Calculations on monoclinic Li2ZrWN4 (space group Pc, No. 7) with r²SCAN, of the electrons alone, at long wavelengths yield a birefringence of 0.219 and a refractive index of 2.535.
Calculations on trigonal Zn4ZrTi3N8 (space group P3m1, No. 156) with r²SCANh, of the electrons alone, at long wavelengths yield a birefringence of 0.401 and a refractive index of 2.984.
Calculations on monoclinic Dy2ScAlTeSe5 (space group Cm, No. 8) with r²SCAN, of the electrons alone, at long wavelengths yield a birefringence of 0.141 and a refractive index of 3.070.
With r²SCAN, of the electrons alone, at long wavelengths, we obtain for w-BN (space group P63mc) a birefringence of 0.037 and a refractive index of 2.112. In experiments on BN (cubic (zincblende), F-43m), the refractive index is 2.117 (at 589 nm, 300 K). In experiments on BN (hexagonal layered (hBN), P63/mmc), the size of the birefringence is 0.9 (single crystal, at 250 nm, optically negative, imaging spectroscopic ellipsometry).
With r²SCAN, of the electrons alone, at long wavelengths, we obtain for monoclinic Ca2ZrTiO6 (space group P21/c, No. 14) a birefringence of 0.018 and a refractive index of 2.203.
With r²SCAN, of the electrons alone, at long wavelengths, we obtain for B-type Sc2O3 (space group C2/m) a birefringence of 0.052 and a refractive index of 2.151. When Sc2O3 (Ia-3) is measured, the refractive index is 1.994 (at 589 nm).
Calculations on orthorhombic TaO(AsO4) (space group Cmc21, No. 36) with r²SCAN, of the electrons alone, at long wavelengths yield a birefringence of 0.092 and a refractive index of 1.876.
With r²SCANh, of the electrons alone, at long wavelengths, we obtain for chalcopyrite InAlAs2 (space group I-42d, No. 122) a birefringence of 0.032 and a refractive index of 3.046.
With r²SCAN, of the electrons alone, at long wavelengths, we obtain for CuAu-ordered GaAlAs2 a birefringence of 0.001 and a refractive index of 3.108.
With r²SCAN, of the electrons alone, at long wavelengths, we obtain for tetragonal Hf2TiSiO8 (space group I-4, No. 82) a birefringence of 0.115 and a refractive index of 2.172.
With r²SCAN, of the electrons alone, at long wavelengths, we obtain for rhombohedral Ag2Cr3Hf4Si3O24 (space group R32, No. 155) a birefringence of 0.056 and a refractive index of 1.939.
With B3LYP, of the electrons alone, at long wavelengths, we obtain for cubic Zn3BeSe4 (space group P-43m, No. 215) a birefringence of 0.000 and a refractive index of 2.445.
With r²SCAN, of the electrons alone, at long wavelengths, we obtain for rhombohedral Li3MgZrNb3W4O24 (space group R3, No. 146) a birefringence of 0.058 and a refractive index of 2.226.
Calculations on tetragonal Na3PO4 (space group I-42m, No. 121) with r²SCAN, of the electrons alone, at long wavelengths yield a birefringence of 0.009 and a refractive index of 1.478. As measured, Na3PO4 (P-421c) has a refractive index of 1.508 (at 589 nm, greatest principal value).
Calculations on monoclinic NpWO6 (space group Pc, No. 7) with HSE06, on the structure from r²SCAN+U, of the electrons alone, at long wavelengths yield a birefringence of 0.326 and a refractive index of 2.140.
With r²SCAN, of the electrons alone, at long wavelengths, we obtain for tetragonal Ag2AlBSe4 (space group I-4, No. 82) a birefringence of 0.091 and a refractive index of 2.650.
Calculations on trigonal Hf3TeS5 (space group P31m, No. 157) with r²SCAN, of the electrons alone, at long wavelengths yield a birefringence of 0.891 and a refractive index of 2.915.
With r²SCAN, of the electrons alone, at long wavelengths, we obtain for monoclinic V2O5 (space group C2, No. 5) a birefringence of 0.025 and a refractive index of 2.642. Experiment gives V2O5 (Pmmn) a refractive index of 2.42.
Calculations on trigonal BaRu2O6 (space group P-31m, No. 162) with HSE06, on the structure from r²SCAN, of the electrons alone, at long wavelengths yield a birefringence of 0.906 and a refractive index of 2.491.
Calculations on monoclinic BaWNF5 (space group Cm, No. 8) with HSE06, of the electrons alone, at long wavelengths yield a birefringence of 0.152 and a refractive index of 1.595.
With HSE06, of the electrons alone, at long wavelengths, we obtain for orthorhombic Li2TiO3 (space group Immm, No. 71) a birefringence of 0.343 and a refractive index of 2.115.
With r²SCAN, of the electrons alone, at long wavelengths, we obtain for cubic Ga4SbAs3 (space group P-43m, No. 215) a birefringence of 0.000 and a refractive index of 3.601.
Calculations on rhombohedral Zn3BeS4 (space group R3m, No. 160) with r²SCANh, of the electrons alone, at long wavelengths yield a birefringence of 0.007 and a refractive index of 2.259.
With r²SCANh, of the electrons alone, at long wavelengths, we obtain for Zn2TeS (space group I-42d) a birefringence of 0.013 and a refractive index of 2.531.